Computed values

According to r2SCAN, orthorhombic silicon disulfide (Ibam) has a formation energy of -0.8 eV/atom. In experiments on it, the formation enthalpy is -250 kJ/mol (298 K, thermochemical tables). At the r2SCAN+rVV10 level, Ag2Mn4GeTe3 (P-4m2) shows a volume of 25 Å³/atom. At the r2SCAN level, Cs3N2Pr (P-1) shows a volume of 58 Å³/atom. At the r2SCAN+U level, CaMn2O6Pb (Pmc21) shows a bulk modulus of 162 GPa. At the r2SCAN+rVV10 level, the (100) surface of RbOCN (Pbcm) shows an ionization energy of 6.2 eV. At the PET-MAD, harmonic, on a structure that the potential relaxed and DFT didn't level, HgMg2O3 (R-3m) shows a lowest optical phonon at Γ (negative if imaginary) by a learned potential of 115 cm⁻¹, a highest phonon at Γ without the LO shift by a learned potential of 715 cm⁻¹, a lowest phonon among the waves that double the cell (negative if imaginary) by a learned potential of -14 cm⁻¹ and a top of the phonon spectrum by a learned potential of 793 cm⁻¹. At the r2SCAN level, GeIrO4 (P21/c) shows a density of 9.08 g/cm³, an energy above competing phases of 28 meV/atom and a cohesive energy of 5.08 eV/atom. At the r2SCAN+rVV10 level, Bi3In4PdSb (P-43m) shows a volume of 33 Å³/atom. According to r2SCAN, Ba3InN4Sc (P21/m) has a volume of 23 Å³/atom. At the r2SCAN level, Co2RuTc (P3m1) (remark: the magnetic order is undecided) shows a largest atomic moment of 1.97 μB, a magnetisation of 0.79 T, a size of the spin polarisation at Fermi level of 43 % and a lead of parallel spins over the best other order of 0.8 meV per magnetic atom. According to r2SCAN, BaS6Sb2Sn (C2/c) has a density of 4.11 g/cm³, an energy above competing phases of 35 meV/atom and a cohesive energy of 3.62 eV/atom. According to r2SCAN, CuHfO3 (P21) has a largest atomic moment of 0.61 μB, a magnetisation of 0.00 T and a lead of parallel spins over the best other order of -41 meV per magnetic atom. According to r2SCAN, Ca2Fe6O11 (R-3m) has a magnetisation with spins free to turn of 0.00 T and a net moment per magnetic atom with spins free to turn of 0.00 μB. At the r2SCAN+U level, Fe17O32Rb13 (P1) shows a formation energy of -1.7 eV/atom. According to HSE06, Ba2(VO)3(PF6)F12 (R32) has a volume of 34 Å³/atom. At the r2SCAN level, BiF6KTl (P21/c) shows a formation energy of -2.5 eV/atom. At the r2SCAN+rVV10 level, O7STi2 (C2/m) shows a density of 3.34 g/cm³, an energy above competing phases of 29 meV/atom and a cohesive energy of 5.86 eV/atom. At the r2SCAN+DMFT at 600 K with a fixed double counting level, Mn3RuN (Pm-3m) (double counting: fixed, bands: r2scan, kelvin: 600) shows a magnetic ions' share of the states at the poorer edge of the gap by DMFT, taken as 0 if there is no gap or a wide band sets it of 0.00 %. At the r2SCAN+rVV10 level, Al2AsSe5 (P21/c) (NSP calculation) shows a theoretical band gap of 1.1 eV. At the r2SCAN+U level, Ac2Cu2O5 (Pbam) shows a bulk modulus of 144 GPa. At the r2SCAN+rVV10 level, Nb3S6Sb (P-1) shows a volume of 21 Å³/atom. At the r2SCAN level, the (110) surface of Li3AsO4 (Pmn21) shows a surface energy of 0.6 J/m2. According to r2SCAN, Pt8Si3 (Pm-3m) has a volume of 16 Å³/atom. At the r2SCAN level, Ba3C6He (R-3m) shows a density of 4.77 g/cm³, a cohesive energy of 4.81 eV/atom and a states at Fermi level of 0.297 per eV per atom.